Simulation summary

## monoclinic Fe2As2O7·2H2O (P2_1/c)
r2SCAN+U results
atomic volume: 10.7 Å^3/atom
experiment: volume 10.61 Å³/atom (120 K, diffraction)

## monoclinic Cs2LaYSe4 (P2/m)
r2SCAN+rVV10 results
atomic volume: 33.9 Å^3/atom

## tetragonal Y2Pt4Ga3Sn (P-4m2)
r²SCAN results
atomic volume: 18.9 Å^3/atom

## orthorhombic V14CrIr (Cmmm)
r²SCAN results
atomic volume: 13.2 Å^3/atom